{"compound": "MoWO₆", "space_group": "P4/n", "method": "r2SCAN meta-GGA", "remark": "doubtful: it includes the strain energy of another functional's geometry", "enthalpy of formation [eV/atom]": -2.18}
{"compound": "CuPt-ordered In2AsSb", "space_group": "R3m", "system": "(11-20) surface, 8.8 Å film", "method": "DFT-LDA", "theoretical electronic band gap [eV]": 0.72, "measured": "InAs0.50Sb0.50 (alloy, zinc blende, F-43m): band gap = 0.11 eV (film, 5 K, magneto-infrared transmission)"}
{"compound": "RhCu₃", "space_group": "Pm-3m", "method": "PET-MAD-S 1.6 (machine-learned potential)", "enthalpy of formation [eV/atom]": 0.03}
{"compound": "Sn4Ge2SeTe5", "space_group": "P3m1", "method": "r²SCANh", "theoretical largest eigenvalue gap in the neighborhood of the Fermi level [eV]": 0.766, "theoretical ε(lowest unoccupied) − ε(highest occupied) [eV]": 0.766}
{"compound": "B2AlN3", "space_group": "I-4m2", "method": "PBE+D3(BJ)", "theoretical electronic band gap [eV]": 3.21}
{"compound": "In₂CS", "space_group": "R3m", "system": "(11-20)-oriented surface, 9.6 Å film", "method": "PBE0", "theoretical electronic band gap [eV]": 1.48}
{"compound": "tantalum(IV) selenide (TaSe₂)", "space_group": "P6₃/mmc", "system": "2D form, 3 layers", "method": "PBE+D3(BJ)", "average nearest-neighbor distance [Å]": 2.596, "separation of the outermost nuclei along the surface normal [Å]": 16.08, "mean interlayer distance [Å]": 6.357}
{"compound": "Mo4Se5Te3", "space_group": "P3m1", "method": "PBE0@PBE", "theoretical largest eigenvalue gap in the neighborhood of the Fermi level [eV]": 1.490, "theoretical ε(lowest unoccupied) − ε(highest occupied) [eV]": 1.490}
{"compound": "LuReNiAl", "space_group": "F-43m", "method": "PET-OMat-S (machine-learned potential)", "bulk modulus K [GPa]": 130}
{"compound": "zinc-blende SiGe", "space_group": "F-43m", "system": "(110)-oriented surface, 9.8 Å film, hydrogen-capped", "method": "DFT-LDA", "ionization energy [eV]": 4.61}
{"compound": "Hg3ZnS2Te2", "space_group": "Cm", "method": "GGA-PBEsol", "enthalpy of formation [eV/atom]": -0.24}
{"compound": "MoTiGe₂Si₂", "space_group": "C2", "system": "(100)-oriented surface, 4.2 Å film", "method": "GGA-PBEsol", "average DOS within approximately ±0.2 eV of the Fermi level [states/eV per atom]": 0.491}